1. BaIn2Ge6As2 (R-3m, #166): r²SCAN shear modulus μ 41 GPa, Young modulus 99 GPa
2. SrMnSiO5 (P63/mmc, #194): r2SCAN+U enthalpy of formation -2.67 eV atom⁻¹
3. Zr2Nb5WFe11(0001) surface (P-6m2, #187): r²SCAN surface energy 2.46 J m⁻²
4. SnO2 (I4/m, #87): r²SCAN shear modulus μ 37 GPa, Young modulus 99 GPa; vs experimental value: SnO2 (P42/mnm): shear modulus = 101.7 GPa, Young's modulus = 262 GPa (single crystal, Voigt-Reuss-Hill average of ultrasonic elastic constants)
5. LaOsSi (P4/nmm): r2SCAN+rVV10 net magnetic moment μ 0.00 μB per atom
6. AcMgAgSb2 (P3m1, #156): r2SCAN+rVV10 bulk modulus 55 GPa
7. KFeBr3 (Pnma): r2SCAN+U+rVV10 density ρ 4.08 g cm⁻³, energy above the lowest-energy combination of other phases -22 meV atom⁻¹
8. Mn6IrGe (Fm-3m, #225): r²SCAN shear modulus μ 64 GPa, Young modulus 152 GPa
9. GaSi5 (Imm2, #44): r²SCAN enthalpy of formation 0.10 eV atom⁻¹
10. NiScAlS4 (Cm, #8): r2SCAN+rVV10 largest atomic magnetic moment 1.41 Bohr magnetons, saturation magnetization 0.00 T, lowest energy among non-FM spin configurations, referenced to FM -39 meV per magnetic atom
11. CoNiIr3In2 (P1): r²SCAN (remark: the magnetic order is undecided) net magnetic moment μ 0.47 μB per atom
12. RaSnWO6 (P21/c, #14): r²SCAN density ρ 7.85 g cm⁻³, energy above the lowest-energy combination of other phases 53 meV atom⁻¹, cohesive energy Ec 5.76 eV atom⁻¹
13. Ga3RhO6 (R3, #146): HSEsol enthalpy of formation -1.76 eV atom⁻¹
14. Mn8Si (R-3, #148): r²SCAN enthalpy of formation -0.05 eV atom⁻¹
15. NaLiMgS2 (P3m1, #156): HSE06 calculated band gap Eg 3.98 eV
16. α-PbO2-type GeO2 (Pbcn, #60): r²SCAN enthalpy of formation -1.78 eV atom⁻¹; vs experimental value: GeO2 (hexagonal, P3121): formation enthalpy = -551 kJ/mol (298 K)
17. HoCoFeCl7 (P-1): r2SCAN+U+rVV10 V/N 25.9 Å^3/atom
18. CsCl-type SrTe (Pm-3m), (321) surface: r2SCAN+rVV10 E_vac − E_VBM 4.09 eV
19. Cd2SnGeP4 (I-4, #82): HSE06 calculated min. direct gap 1.40 eV
20. Pd2Te (Ama2, #40): r2SCAN+rVV10 V/N 19.6 Å^3/atom
21. Cu2SiO3 (P212121, #19): r²SCAN calculated band gap Eg 1.96 eV
22. Bi4IrO9 (P1, #1): r²SCAN enthalpy of formation -1.10 eV atom⁻¹
23. CoP2 (P21/c): r²SCAN enthalpy of formation -0.51 eV atom⁻¹
24. NbO (Pm-3m, #221): r²SCAN net magnetic moment μ 0.00 μB per atom
25. Cr2GeTe3 (P21/m, #11): r2SCAN+rVV10 V/N 25.3 Å^3/atom
26. NiIr2O5 (Pnma, #62): r2SCAN+U net magnetic moment μ 0.00 μB per atom
27. CrGe2 (P6222), no spin: r²SCAN shear modulus μ 112 GPa, Young modulus 272 GPa
28. BaCO3(10-11) surface (P-6c2, #188): r²SCAN surface energy 0.22 J m⁻²
29. BaCaPtAs2 (Pnma): r²SCAN calculated min. direct gap 1.16 eV
30. ScMo3Mn2Ru6Ga4 (R-3m, #166): r²SCAN V/N 14.3 Å^3/atom
31. Mn6CN2 (Pnnm, #58): r2SCAN+rVV10 enthalpy of formation -0.34 eV atom⁻¹
32. MnPd2Zn3 (P4/mmm): r²SCAN largest atomic magnetic moment 3.86 Bohr magnetons, saturation magnetization 0.00 T, magnitude of the spin polarization at the Fermi level 0.00 %, lowest energy among non-FM spin configurations, referenced to FM -34 meV per magnetic atom